Simulation summary

## alpha-PbO2-type germanium oxide, (021) slab
HSE06, as a correction to r2SCAN+rVV10 results
remark: about 0.6 eV less on a face of like energy
ionisation energy by HSE06: 9.66 eV
electron affinity by HSE06 at the most stable face: 5.58 eV

## WS2 (space group P63/mmc), (0001) surface
HSE06, as a correction to r2SCAN+rVV10 results
ionisation energy by HSE06: 5.24 eV
electron affinity by HSE06: 3.95 eV
experiment: WS2 (R3m): ionisation energy = 5.74 eV (film, 1 layer), electron affinity = 3.62 eV (film, 1 layer, inverse photoemission with UPS)

## zinc-blende InAs (space group F-43m), (110) surface
HSE06, as a correction to r2SCAN+rVV10 results
ionisation energy by HSE06: 5.17 eV
electron affinity by HSE06 at the most stable face: 4.57 eV
experiment: ionisation energy = 5.42 eV ((110) face), electron affinity = 4.9 eV (single crystal, (110) face, photoelectric threshold minus gap)

## Li$_{2}$Mo$_{2}$O$_{7}$ (lithium dimolybdate) (space group Cmc2$_{1}$, orthorhombic), (100) slab
HSE06, as a correction to r2SCAN+rVV10 results
ionisation energy by HSE06: 9.59 eV
electron affinity by HSE06 at the most stable face: 6.75 eV